SrDy2Al2O7 (I4/mmm): theory against experiment

Bulk modulus: calculated: DFT-r2SCAN 193 GPa | experiment: 188 GPa (polycrystal, sound velocity)
Mean speed of sound: calculated: DFT-r2SCAN 4.52 km/s | experiment: 4.547 km/s (polycrystal, 96.2% dense, ultrasonic)
Poisson's ratio: calculated: DFT-r2SCAN 0.24 | experiment: 0.257 (polycrystal, sound velocity)
Shear modulus: calculated: DFT-r2SCAN 121 GPa | experiment: 109 GPa (polycrystal, sound velocity)
Debye temperature: calculated: DFT-r2SCAN 605 K | experiment: 585 K (polycrystal, 96.2% dense, from elastic constants, ultrasonic sound velocities)